compound & space group & system & measured & theory & result \\
\hline
(201) TiNiSi-type MnCoGe surface & - & - & - & DFT (r2SCAN) & work function φ 4.42 eV \\
rhombohedral SrPbO$_3$ & R-3c & - & SrPbO3 (Pnma): formation enthalpy = -949.4 kJ/mol (powder, 298.15 K, isoperibol solution calorimetry in 6M HCl) & DFT (r2SCAN) & formation enthalpy -1.91 eV atom⁻¹ \\
trigonal ZnHfN$_2$ & P3m1 & - & - & r2SCAN+rVV10 & compression modulus 204 GPa \\
AgTaS3 & Cmcm & (001) surface & - & r2SCAN+rVV10 & surface energy 0.46 J/m^2 \\